{"compound": "orthorhombic BaGe2", "method": "phonons at Γ and the response to a field (r2SCAN+rVV10)", "static permittivity, as AMSET was given it": 18.6, "polar phonon's effective energy [meV]": 15}
{"compound": "ScBi3S6", "space_group": "No. 148", "method": "r2SCAN+rVV10", "lattice thermal conductivity along a at 300 K by the Boltzmann equation in r2SCAN [W/(m K)]": 1.42, "lattice thermal conductivity along b at 300 K by the Boltzmann equation in r2SCAN [W/(m K)]": 1.42, "lattice thermal conductivity along c at 300 K by the Boltzmann equation in r2SCAN [W/(m K)]": 1.25, "free path beyond which half of the heat is carried at 300 K by the Boltzmann equation in r2SCAN [nm]": 45.2, "mean lattice thermal conductivity with one isotope of each element at 300 K by the Boltzmann equation in r2SCAN [W/(m K)]": 1.36, "share of the heat-carrying phonons' scattering that is by four-phonon collisions at 300 K by the Boltzmann equation in r2SCAN [%]": 10.0}
{"compound": "KRuF6", "space_group": "R-3m", "method": "r²SCAN", "shear modulus [GPa]": 10, "Young's modulus [GPa]": 26}
{"compound": "BeCdS2", "space_group": "No. 33", "method": "AMSET without the carriers' screening of phonons (r2SCAN's bands fitted to HSE06's, with spin-orbit coupling)", "share of polar phonons in the pure crystal's scattering of holes at 300 K [%]": 94, "ratio of the best axis's peak power factor with holes at 300 K by AMSET to the worst axis's at that doping": 1.3, "peak power factor with holes at 300 K by AMSET along the best axis [μW/(cm K²)]": 5.2, "conductivity with 10¹⁹ holes per cm³ at 300 K by AMSET [S/cm]": 20, "mobility with 10¹⁹ holes per cm³ at 300 K by AMSET [cm²/(V s)]": 13}
{"compound": "ZnNa2GeO4", "space_group": "No. 7", "system": "temperature: 300, mass of: Na, mass: 2.0", "method": "Boltzmann equation in the hybrid HSE06, with Na's mass set to 2", "share of the lattice thermal conductivity that is tunnelling between modes at 300 K by the Boltzmann equation in HSE06, with one element's mass changed [%]": 1.87, "share of the heat-carrying phonons' scattering that is by four-phonon collisions at 300 K by the Boltzmann equation in HSE06, with one element's mass changed [%]": 7.6, "free path beyond which half of the heat is carried at 300 K by the Boltzmann equation in HSE06, with one element's mass changed [nm]": 117.4, "lattice thermal conductivity along a at 300 K by the Boltzmann equation in HSE06, with one element's mass changed [W/(m K)]": 12.65, "lattice thermal conductivity along b at 300 K by the Boltzmann equation in HSE06, with one element's mass changed [W/(m K)]": 10.41, "lattice thermal conductivity along c at 300 K by the Boltzmann equation in HSE06, with one element's mass changed [W/(m K)]": 13.04}
{"compound": "CaLiAs", "space_group": "No. 62", "method": "r²SCAN", "density [g/cm³]": 3.30, "energy above competing phases [meV/atom]": -81, "cohesive energy [eV/atom]": 3.41}
{"compound": "Sc5GaS4", "space_group": "I4/m", "method": "r²SCAN", "net moment [μB per atom]": 0.00}
{"compound": "AgCN", "space_group": "No. 160", "method": "r2SCAN+rVV10", "net moment [μB per atom]": 0.00}
{"compound": "V3O4F2", "space_group": "Pmn21", "method": "r2SCAN+U", "bulk modulus [GPa]": 191}
{"compound": "Mo2AlKO8", "space_group": "No. 164", "method": "HSE06", "theoretical least direct gap [eV]": 5.42, "theoretical band gap with spin-orbit coupling [eV]": 5.42}
{"compound": "FeRb2F4", "space_group": "No. 139", "method": "HSE06", "largest atomic moment [μB]": 3.44, "magnetisation [T]": 0.00, "lead of parallel spins over the best other order [meV per magnetic atom]": -26}
{"compound": "ordered MgSe0.2S0.8", "space_group": "No. 12", "method": "r²SCAN", "bulk modulus [GPa]": 76}
{"compound": "AgGaTeS", "space_group": "Cc", "method": "phonons at Γ and the response to a field (r2SCAN+rVV10)", "static permittivity, as AMSET was given it": 10.8, "polar phonon's effective energy [meV]": 28}
{"compound": "Rb2BaC2O6", "space_group": "No. 166", "method": "HSE06", "theoretical band gap [eV]": 5.35}
{"compound": "Pr2Ir3Si5", "space_group": "Ibam", "method": "r²SCAN", "resistivity at 300 K [μΩ cm]": 91.5}
{"compound": "Ga4SrLi", "space_group": "No. 187", "method": "r²SCAN", "shear modulus [GPa]": 28, "Young's modulus [GPa]": 71}
{"compound": "Ti3Zn2O8", "space_group": "No. 212", "system": "temperature: 300", "method": "HSE06", "lattice thermal conductivity in its best direction at 300 K by the Boltzmann equation in HSE06 [W/(m K)]": 9.13, "mean lattice thermal conductivity with one isotope of each element at 300 K by the Boltzmann equation in HSE06 [W/(m K)]": 9.18, "share of the heat-carrying phonons' scattering that is by four-phonon collisions at 300 K by the Boltzmann equation in HSE06 [%]": 5.6, "free path beyond which half of the heat is carried at 300 K by the Boltzmann equation in HSE06 [nm]": 157.3, "lattice thermal conductivity along a at 300 K by the Boltzmann equation in HSE06 [W/(m K)]": 9.13, "lattice thermal conductivity along b at 300 K by the Boltzmann equation in HSE06 [W/(m K)]": 9.13}
{"compound": "LaGeS3", "space_group": "No. 14", "method": "r2SCANh", "theoretical least direct gap [eV]": 3.13, "theoretical band gap with spin-orbit coupling [eV]": 2.93, "density [g/cm³]": 4.25, "energy above competing phases [meV/atom]": 22}
{"compound": "Al2NbHf3C2", "space_group": "No. 156", "method": "r²SCAN", "energy of formation [eV per atom]": -0.73}
{"compound": "Mo2FeTlO8", "space_group": "No. 147", "method": "r2SCAN+U", "bulk modulus [GPa]": 16}
{"compound": "Zr2Y3N4", "space_group": "No. 164", "system": "(01-13) face", "method": "PBEsol", "surface energy [J/m²]": 1.23}
{"compound": "In2Li3", "space_group": "No. 166", "method": "optB86b-vdW", "energy of formation [eV per atom]": -0.31, "measured": "formation enthalpy = -130.5 kJ/mol (298 K, solution calorimetry in liquid tin)"}
{"compound": "Au15Pd2Sr2", "space_group": "No. 166", "method": "r²SCAN", "energy of formation [eV per atom]": -0.32}
{"compound": "Ga4SnSb2Se", "space_group": "I-42m", "method": "QSGW with the vertex", "band gap by QSGW with the vertex [eV]": 0.73, "least direct gap by QSGW with the vertex [eV]": 0.73}
{"compound": "Y2Os3B5", "space_group": "C2", "method": "r2SCAN, with independent particles", "film's extinction coefficient k at 365 nm": 2.10, "film's refractive index n at 365 nm": 3.16}
{"compound": "LiNd2S3", "space_group": "C2/m", "system": "(131) surface", "method": "r²SCAN", "work function [eV]": 2.69}
{"compound": "Nb2BaO6", "space_group": "No. 51", "method": "r²SCAN", "density [g/cm³]": 5.48, "energy above competing phases [meV/atom]": 36, "cohesive energy [eV/atom]": 6.63, "measured": "Nb2BaO6 (orthorhombic): density = 5.44 g/cm³ (298 K)"}
{"compound": "ZnHgTeSe", "space_group": "No. 160", "method": "HSE06+D3", "net moment [μB per atom]": 0.00}
{"compound": "RhSc3Si3", "space_group": "No. 62", "method": "PBEsol", "bulk modulus [GPa]": 129}
{"compound": "MoCo3", "space_group": "P-6m2", "system": "(20-21) surface", "method": "r²SCAN", "surface energy [J/m²]": 2.11}
{"compound": "ordered Mg0.25Zn0.75S", "space_group": "No. 121", "method": "r2SCAN+rVV10", "net moment [μB per atom]": 0.00}
{"compound": "Fe2Ti4As3", "space_group": "No. 38", "method": "r²SCAN", "shear modulus [GPa]": 86, "Young's modulus [GPa]": 216}